Task: estimate the BEEF-vdW result for monoclinic C2HgN2Te2 (P21/c) (remark: doubtful).
Answer: mean electron effective mass 1.23 electron masses

Task: estimate the HSE06 result for hexagonal zinc telluride (P6422) (-1.2% biaxial strain in the (11-20) plane).
Answer: volume 25.7 Å³ per atom
Experimentally, unstrained ZnTe (F-43m) has a volume of 28.22 Å³/atom (diffraction).

Q: What does PET-MAD-S 1.6 (machine-learned potential) give for tetragonal Mg3Cu2In (P4/mmm) (-1.5% biaxial strain in the (001) plane)?
A: The lowest optical phonon at the zone centre (negative if imaginary) is 65.86 cm⁻¹.

Q: What does r2SCAN give for cubic IrPt3Sn8 (Pm-3m)?
A: The formation energy is -0.42 eV per atom.

Task: estimate the r2SCAN result for cubic Ag3SO4F (P-43m).
Answer: lowest optical phonon at the zone centre (negative if imaginary) 28.65 cm⁻¹

Q: What does PBEsol give for monoclinic Cu2HgIn2Se5 (Cm)?
A: The bulk modulus is 60 GPa.

Q: What does PET-OMAD-S+D3(BJ) (machine-learned potential) give for monoclinic CdMgZn3S2Te3 (Cm)?
A: The bulk modulus is 56 GPa.

Q: What does PBEsol give for rhombohedral BaSrSe2O6 (R-3) (+1.5% uniaxial strain along [1-100])?
A: The theoretical band gap is 4.14 eV.

Q: What does r2SCAN+D3(BJ) give for cubic zinc selenide?
A: The mean electronic relative permittivity is 6.394, the long-wavelength refractive index (mean over directions) is 2.529 and the birefringence (extraordinary less ordinary index) is 0.000.
As measured, ZnSe (F-43m) has an electronic permittivity of 5.9 and a refractive index of 2.42 (at 7000 nm).

Q: What does HSE06+D3 give for monoclinic C2H6Zn (P21/c) (at 0.5 GPa)?
A: The theoretical band gap is 5.55 eV.

Q: What does r2SCAN give for monoclinic Pb3S2BrCl (Cm)?
A: The static dielectric constant is 44.2.

Task: estimate the PBEsol result for monoclinic Na2HgSiS2Se2 (C2).
Answer: static dielectric constant 15.2

Task: estimate the rMS-RPBEl result for tetragonal K2LiScI2Br4 (I4/m).
Answer: theoretical band gap 3.31 eV

Task: estimate the PBEsol result for monoclinic Ag3CuIn2 (Pm) (+0.75% shear strain between [001] and [010]) (remark: without LO-TO splitting).
Answer: highest zone-center phonon frequency 180 cm⁻¹

Task: estimate the r2SCAN result for Rb2SCl6 (Fm-3m) (+1% uniaxial strain along [111]).
Answer: static dielectric constant 7.9

Task: estimate the r2SCAN result for rhombohedral CdAlSbSe (R3m) (-3% biaxial strain in the (0001) plane, other dimensions held).
Answer: lowest optical phonon at the zone centre (negative if imaginary) 39.93 cm⁻¹

Q: What does BLYP give for cubic MgHfIrZn (F-43m) (on the lattice of MgTiIrZn)?
A: The density of states within about 0.2 eV of the Fermi level is 0.540 states/eV per atom and the mean Fermi velocity is 4.952 10⁵ m/s.

Task: estimate the HSE06 result for LiBeBi (P63mc).
Answer: theoretical band gap 1.07 eV

Task: estimate the MACE-MPA-0 (machine-learned potential) result for monoclinic InAu2Bi (Pm) (at 8 GPa) (remark: doubtful: it relaxed to a cell whose proportions differ from the given one's by over 8%).
Answer: lowest optical phonon at the zone centre (negative if imaginary) 38.03 cm⁻¹

Q: What does PET-MAD-S 1.6 (machine-learned potential) give for tetragonal AgCuIn (I4mm) (-3% biaxial strain in the (100) plane)?
A: The lowest optical phonon at the zone centre (negative if imaginary) is 107.4 cm⁻¹.

Task: estimate the SevenNet-l3i5 (machine-learned potential) result for tetragonal Cs2AgCl (P4/mmm).
Answer: elastic constant C44 3.76 GPa, Poisson's ratio (Hill average) 0.253, longitudinal speed of sound in a polycrystal 2.093 km/s, transverse speed of sound in a polycrystal 1.204 km/s and elastic Debye temperature 114.9 K

Task: estimate the HSE06 result for rhombohedral YCuO3 (R-3c).
Answer: theoretical band gap 0.00 eV

Q: What does HSE06 give for trigonal InAl5As3Sb3 (P3m1) (-0.5% biaxial strain in the (11-20) plane)?
A: The lowest optical phonon at the zone centre (negative if imaginary) is 34.88 cm⁻¹.

Q: What does PET-OMAD-S (machine-learned potential) give for tetragonal MgNb2Ir3 (P4/mmm)?
A: The shear modulus (Hill average) is 76.09 GPa, the Young's modulus (Hill average) is 202.7 GPa, the elastic constant C11 is 319.7 GPa, the elastic constant C12 is 109.5 GPa, the elastic constant C13 is 173.4 GPa and the elastic constant C33 is 255.4 GPa.